Simulation summary

According to PBE, tetragonal GeWO5 (I4mm) has a V/N of 17 Å3/atom.
Experiment gives InGaO3 (P63/mmc) a volume of 11.42 Å³/atom (diffraction). According to PBEsol, monoclinic InGaO3 (C2/m) has a V/N of 11 Å3/atom.
In the lab, unstrained Ta2O5 (Pmmm) shows a volume of 12.73 Å³/atom (diffraction). According to PBEsol, orthorhombic Ta2O5 (Cmmm) (uniaxial strain ∥ [010]: +2.4%) has a V/N of 14 Å3/atom.
At the rigid-ion Morse (force field) level, trigonal ZnCaO2 (P3m1) (ε_biax = -1% in the (0001) plane) shows a V/N of 11 Å3/atom.
At the r2SCAN+rVV10 level, hexagonal ReMoS4 (P-6m2) (P = 3 GPa) (remark: doubtful) shows a V/N of 17 Å3/atom.
At the r²SCAN level, cubic Pd3Ge (Fm-3m) (P = 15 GPa) shows a V/N of 14 Å3/atom.
In experiments on unstrained V5B2Si (I4/mcm), the volume is 11.38 Å³/atom (diffraction). According to PBEsol, tetragonal V5B2Si (I4/mcm) (uniaxial strain ∥ [110]: +3%) has a V/N of 11 Å3/atom.
Measurements on BP (F-43m) find a volume of 11.77 Å³/atom (diffraction). At the r2SCAN+D3(BJ) level, wurtzite BP shows a V/N of 12 Å3/atom.
According to PBE, cubic SnS2 (Fd-3m) (ε_biax = -0.5% in the (001) plane) has a V/N of 24 Å3/atom.
At the r²SCAN level, rhombohedral WMoZrHf3N6 (R3) (ε_biax = +1.2% in the (0001) plane) shows a V/N of 12 Å3/atom.
At the PBE level, rhombohedral AlGa2InAs4 (R3m) shows a V/N of 25 Å3/atom.
At the PET-MAD-S 1.6 (machine-learned potential) level, rhombohedral Cs2Rb2PI (R-3m) shows a V/N of 54 Å3/atom.
According to MACE-MPA-0 (machine-learned potential), Zn7S6Se (Imm2) (-0.5% biaxial strain in the (001) plane) has a V/N of 21 Å3/atom.
According to SevenNet-l3i5 (machine-learned potential), monoclinic Bi4PO4Cl (C2/m) has a V/N of 19 Å3/atom.
According to PBE, tetragonal Zn2CuAg (P4/mmm) (uniaxial strain ∥ [110]: +4.5%) has a V/N of 15 Å3/atom.
According to PBEsol, monoclinic TiHfY2O7 (Cm) has a V/N of 15 Å3/atom.
According to PET-OMAD-S+D3(BJ) (machine-learned potential), BaSrHf2O6 (P4/mmm) (+2% uniaxial strain along [110]) has a V/N of 14 Å3/atom.
According to GFN1-xTB (tight binding), monoclinic ordered WS1.75Te0.25 (Cm) (uniaxial strain ∥ [100]: +1.6%) has a V/N of 18 Å3/atom.
At the PET-OMAD-S (machine-learned potential) level, orthorhombic Sn2Hg3Ag3 (Pmm2) shows a V/N of 21 Å3/atom.
At the MACE-MPA-0 (machine-learned potential) level, orthorhombic Ga6SbBi5 (Pmm2) (uniaxial strain ∥ [100]: +1.6%) shows a V/N of 32 Å3/atom.
According to PBEsol, BiNbSe4 (Cmmm) has a V/N of 27 Å3/atom.
At the PBEsol level, KBaZrNbO6 (F-43m) shows a V/N of 14 Å3/atom.
At the PET-OMat-S (machine-learned potential) level, monoclinic ZrHf6N7 (C2/m) (ε_biax = +1.6% in the (001) plane) shows a V/N of 12 Å3/atom.
At the EAM (force field) level, Fe5Co2PdNi2 (P4/mmm) (-0.75% uniaxial strain along [001]) (remark: doubtful: it relaxed to a cell whose proportions differ from the given one's by over 8%) shows a V/N of 12 Å3/atom.